First-principles data

Cl4MoOTl in C2, atomically thin sheet, layer count 2 / r²SCAN+rVV10 / energy of cleavage 0.26 J m-2
(100) MnPt2Ta surface in I4/mmm, 5.8 Å thick film / PBEsol+DMFT / long-time d-shell moment in the paramagnet (maximum over sites) 3.943 Bohr magnetons / largest unscreened (instantaneous) d-shell local moment 4.026 Bohr magnetons
CoMoTi2 in P4/mmm, Mn substituting for Co (Mn_Co), 1-in-8 replacement / MACE-MPA-0 (machine-learned potential) / energy of substitution 0.44 eV
(100) CaMgN3Ta surface in P21/m, 11.5 Å thick film / BEEF-vdW / electron affinity 2.78 eV
CuTiGe in P63mc, neutral Cu vacancy, 36-atom cell / r²SCAN+SOC / density of electronic states g(E) within roughly 0.4 eV on either side of the Fermi level 0.460 states/eV per atom
CuFeSb in R3m / PBEsol / magnetic moment per atom 0.70 μ_B/atom [experiment: CuFeSb (P4/nmm): saturation moment per atom = 0.5667 μB (polycrystal, 2 K, SQUID magnetometry)]
MgZn4Te5 in I-4m2, Se substituting for Te (site 1 of 3), 1 in 25 / HISS+SOC / calculated widest DOS gap near the Fermi level EF 2.388 eV / calculated E_gap (HOMO-LUMO) 2.388 eV
ordered Ta0.75Nb0.25C in Pm-3m / PBEsol / calculated VBM–CBM gap 0.00 eV
Ag2PdY3 in P4/mmm, Au substituting for Pd (Au_Pd), 1-in-4 replacement / r2SCAN / unit cell dimension a 3.583 Å / lattice parameter c 10.82 Å / avg. dopant–NN distance (8 neighbors) 3.074 Å / relative change in volume per atom 0.592 %
Ga6As4PSb in P1 / HSE06 / mean separation ⟨d⟩ between arsenic and its 4 closest neighbors 2.474 Å
AuCa6Pt5 in Immm / MACE-MPA-0 (machine-learned potential) / G_VRH 25.87 GPa / Young's modulus (Voigt–Reuss–Hill average) 69.19 GPa / Poisson's ratio (Voigt–Reuss–Hill average) 0.337 / polycrystalline longitudinal elastic wave velocity vl 3.409 km/s / polycrystalline transverse sound velocity 1.689 km/s / elastic Debye temperature θD 202.8 K
GeTe17Ti9 in R3m / r²SCAN+rVV10 / density of electronic states g(E) within roughly 0.4 eV on either side of the Fermi level 0.437 states/eV per atom
(100) Co3Ga2Ge2 surface in Immm, 9.7 Å thick film / PBEsol / specific surface energy 1.38 J m-2
P4W in C2/c, As substituting for P (As_P) (next to 2 P and 2 W), 1-in-24 replacement / r2SCAN / unit cell dimension a 5.345 Å / b 11.17 Å / lattice parameter c 5.891 Å / avg. dopant–NN distance (4 neighbors) 2.401 Å / relative change in volume per atom 0.849 %
Al2InZr in I-4m2, neutral In on the Zr site (In_Zr), 36-atom simulation cell, with respect to the elemental phases / PET-OMat-S (machine-learned potential) / ΔEf 3.03 eV
MgNi4Y in F-43m / r2SCAN / density of electronic states g(E) within roughly 0.4 eV on either side of the Fermi level 0.799 states/eV per atom